DFT results

yttrium hafnate (Y2Hf2O7) (C2/m); DFT (PBEsol); volume 15.9 Å³/atom
hcp iron, applied [0001]–[1-100] shear of +1.5%; MEAM (force field); lowest optical phonon at the zone centre (negative if imaginary) 126.7 cm⁻¹
TeSe2 (C2), under uniaxial strain of -3% in the [010] direction; HSE06+D3; lattice constant b 4.246 Å; longest distance from Se to its first shell of neighbours 2.573 Å
HgGa4As4S (R3m); DFT (r2SCAN); volume 23.3 Å³/atom
PdCu2 (Fd-3m); LDA+SOC; density of states within about 0.2 eV of the Fermi level 0.342 states/eV per atom
germanium disulfide (GeS2) (P2_1); DFT (PBEsol); highest zone-centre vibration of the computed cell 413.3 cm⁻¹
SrCuSn (P63/mmc); hybrid DFT (HSE06); theoretical band gap 0.00 eV
Ge3Si2C (P3m1); DFT (r2SCAN); density of states within about 0.2 eV of the Fermi level 0.064 states/eV per atom
MgCd2S3 (P-3m1), +4.5% (0001) biaxial strain; DFT (PBEsol); static permittivity 34.9
ordered Mg0.8Zn0.2Se (R3m), at p = 3 GPa; r2SCAN+D4; theoretical band gap 2.74 eV
TiW3 (P2/m); DFT (PBEsol); electron-phonon coupling constant λ 0.419; electrons' mean free path at 300 K 7.575 nm
RbK2LaBr6 (R3), -0.5% (0001) biaxial strain; DFT (r2SCAN); lattice constant a 8.176 Å; lattice constant c 21.58 Å; density 3.118 g/cm³; mean distance to the nearest neighbour 3.059 Å; shortest distance from Rb to its first shell of neighbours 3.355 Å; longest distance from Rb to its first shell of neighbours 3.494 Å
Sc4Zn3CdSn4 (Imm2); DFT (r2SCAN); theoretical band gap 0.00 eV
InAl2P2Sb (Cm), under uniaxial strain of +1.2% in the [100] direction; hybrid DFT (HSE06); theoretical band gap 1.66 eV
ordered Si0.5Ge0.5 (P2_1), under uniaxial strain of -1% in the [100] direction; DFT (PBEsol); theoretical smallest direct gap 0.781 eV
CuPt-ordered Ga0.5Al0.5As; hybrid DFT (HSE06); theoretical band gap 1.75 eV
Sn3ZnSe4 (Amm2); optB86b-vdW (remark: doubtful: it includes the strain energy of another functional's geometry); energy of formation -0.43 eV/atom
InAlB2P4 (Pmm2); PET-OMat-S (machine-learned potential) (remark: without LO-TO splitting); top optical phonon 639 cm-1
chalcopyrite silver indium telluride, -0.8% (100) biaxial strain; GW (G0W0 from HSE06); theoretical band gap 1.10 eV; vs experimental value: unstrained AgInTe2 (I-42d): band gap 1.03 eV
Ti4C3 (C2/m), on the lattice of V4C3; rVV10; density of states within about 0.2 eV of the Fermi level 0.318 states/eV per atom
Ru3Al5 (I4mm); hybrid DFT (HSE06); theoretical band gap 0.00 eV
HfZrCu (P4/mmm); DFT (r2SCAN); resistivity from phonons at 300 K (in the basal plane) 31.16 μΩ cm; resistivity from phonons at 300 K (along c) 48.18 μΩ cm; electron-phonon coupling constant λ 0.329; electrons' mean free path at 300 K 6.271 nm
LiNCO (Cmcm); PBE0; theoretical smallest direct gap 7.083 eV
ordered GaSb0.75P0.25 (P-43m), under uniaxial strain of -4.5% in the [111] direction; CHGNet 0.3.0 (machine-learned potential); volume 26.7 Å³/atom
Pd9AlIn2 (Immm), +0.8% (001) biaxial strain; PET-MAD-S 1.6 (machine-learned potential); energy relative to the unstrained cell 1.098 meV/atom; mean in-plane stress, positive in tension 1.346 GPa
SrPd2Sn2 (C2/m); GAM; energy of formation -0.48 eV/atom
OsPdSb (F-43m); DFT (r2SCAN); lowest optical phonon at the zone centre (negative if imaginary) 167.6 cm⁻¹
MoPt3 (Pm-3m); TM; theoretical band gap 0.00 eV
Cd2Mg2STe2Se (Amm2); DFT (r2SCAN); volume 29.8 Å³/atom
α′-Ag3In (Pm-3m); PBEsol+SOC; density of states within about 0.2 eV of the Fermi level 0.295 states/eV per atom; mean Fermi velocity 12.11 10⁵ m/s
CuHg3Al8 (Pm-3m); hybrid DFT (HSE06); theoretical band gap 0.00 eV
silicon carbide (SiC) (P3m1); AM05; volume 10.3 Å³/atom; vs experimental value: SiC (24-layer polytype, R3m): volume 10.37 Å³/atom (diffraction)